First-principles data

Within PBE, trigonal TiO2 (P3121) (remark: without LO-TO splitting) is found to have a top optical phonon of 953 cm-1. In the lab, TiO2 (rutile, P42/mnm) shows a highest zone-centre phonon of 826 cm⁻¹ (single crystal, B2g mode). cubic CdCuCo4O8 (F-43m) was studied in CHGNet 0.3.0 (machine-learned potential) (remark: without LO-TO splitting), where its top optical phonon equals 589 cm-1. Within GFN1-xTB (tight binding), rock-salt TiN (Fm-3m) (+0.5% [001] uniaxial strain) (remark: without LO-TO splitting) is found to have a top optical phonon of 286 cm-1. Within PET-OMat-S (machine-learned potential), monoclinic Fe3Ni3Se4 (Cm) (remark: without LO-TO splitting) is found to have a top optical phonon of 254 cm-1. tetragonal SrAl4 (I4/mmm) was studied in PBEsol (remark: without LO-TO splitting), where its top optical phonon equals 372 cm-1. Within PBE, hcp Ta (P63/mmc) (remark: without LO-TO splitting) is found to have a top optical phonon of 184 cm-1. rock-salt ErAs was studied in MACE-MPA-0 (machine-learned potential) (remark: without LO-TO splitting), where its top optical phonon equals 154 cm-1. Within SevenNet-l3i5+D3(BJ) (machine-learned potential), InGa3Se4 (P3m1) (-1.5% biaxial strain in the (0001) plane, other dimensions held) (remark: without LO-TO splitting) is found to have a top optical phonon of 287 cm-1. Within MACE-MPA-0 (machine-learned potential), orthorhombic ordered Ba0.5Ca0.5SnO3 (Amm2) (remark: without LO-TO splitting) is found to have a top optical phonon of 721 cm-1. orthorhombic SnSi5 (Cmc21) was studied in GFN1-xTB (tight binding) (remark: without LO-TO splitting), where its top optical phonon equals 505 cm-1. Within PBE, rhombohedral RbTaO3 (R3m) (remark: without LO-TO splitting) is found to have a top optical phonon of 525 cm-1. B2 W0.5Mo0.5 was studied in PET-OMat-S (machine-learned potential) (remark: without LO-TO splitting), where its top optical phonon equals 176 cm-1. Within r²SCAN+D4, rhombohedral GaAlO3 (R-3) (remark: without LO-TO splitting) is found to have a top optical phonon of 738 cm-1. Within LDA, a free-standing 2D crystal of ordered InSe0.5S0.5 (remark: without LO-TO splitting) is found to have a top optical phonon of 282 cm-1. FeSi-type RuSi (P213) ((001)-plane biaxial strain: +0.75%) was studied in PBEsol (remark: without LO-TO splitting), where its top optical phonon equals 443 cm-1. Within PBEsol, orthorhombic ordered In0.5Al0.5As0.5Sb0.5 (Pmm2) (remark: without LO-TO splitting) is found to have a top optical phonon of 323 cm-1. Within SevenNet-0 (machine-learned potential), hexagonal ScTi6Sn6 (P6/mmm) (remark: without LO-TO splitting) is found to have a top optical phonon of 217 cm-1. zinc-blende AlP (F-43m) (+0.75% biaxial strain in the (001) plane) was studied in GFN1-xTB (tight binding) (remark: without LO-TO splitting), where its top optical phonon equals 364 cm-1. As measured, unstrained AlP (zincblende, F-43m) has a zone-centre TO phonon of 54.5 meV. Within MACE-MPA-0 (machine-learned potential), rhombohedral TaNb3CB3 (R3m) (remark: without LO-TO splitting) is found to have a top optical phonon of 677 cm-1. hexagonal ordered Sn0.5Ge0.5 (P63mc) ((11-20)-plane biaxial strain: -1.2%) was studied in GFN1-xTB (tight binding) (remark: without LO-TO splitting), where its top optical phonon equals 240 cm-1. trigonal PbSi5 (P3m1) was studied in PET-OMat-S (machine-learned potential) (remark: without LO-TO splitting), where its top optical phonon equals 468 cm-1. rhombohedral Bi5Sb3 (R3m) was studied in r²SCAN+D4 (remark: without LO-TO splitting), where its top optical phonon equals 135 cm-1. Within r²SCAN, Hf2N2S (P63/mmc) (remark: without LO-TO splitting) is found to have a top optical phonon of 644 cm-1. Within LDA, tetragonal ordered TiPtGe0.5Si0.5 (P-4m2) (remark: without LO-TO splitting) is found to have a top optical phonon of 345 cm-1. alpha-NiS (P63/mmc) ((0001) biaxial strain, ε_∥ = +3.6%, ε_⊥ = 0) was studied in LDA (remark: without LO-TO splitting), where its top optical phonon equals 275 cm-1. In the lab, unstrained NiS (R3m) shows a highest zone-centre phonon of 370 cm⁻¹ (Raman). rhombohedral ordered Hg0.5Zn0.5S0.5Te0.5 (R3m) was studied in r²SCAN (remark: without LO-TO splitting), where its top optical phonon equals 294 cm-1. rhombohedral Ge2SnN4 (R3m) was studied in PET-OMat-S (machine-learned potential) (remark: without LO-TO splitting), where its top optical phonon equals 808 cm-1. C11b TaNi2 (under 5 GPa) was studied in PBE (remark: doubtful: differences from other cells or methods may come from unequal k-meshes, smearings or other settings; without LO-TO splitting), where its top optical phonon equals 262 cm-1. Within EAM (force field), trigonal Fe3Co10Pt (P3m1) (remark: without LO-TO splitting) is found to have a top optical phonon of 311 cm-1. Within GFN1-xTB (tight binding), 3R-MoS2 (under 0.5 GPa) (remark: doubtful: it relaxed to a cell whose proportions differ from the given one's by over 8%; without LO-TO splitting) is found to have a top optical phonon of 405 cm-1. As measured, MoS2 (P63/mmc) at ambient pressure has a highest zone-centre phonon of 470 cm⁻¹ (300 K, infrared reflectivity). Within GFN1-xTB (tight binding), trigonal Al6P5As (P3m1) (remark: without LO-TO splitting) is found to have a top optical phonon of 431 cm-1. Within SevenNet-l3i5 (machine-learned potential), Ba3Zr2Te7 (I4/mmm) (remark: without LO-TO splitting) is found to have a top optical phonon of 186 cm-1.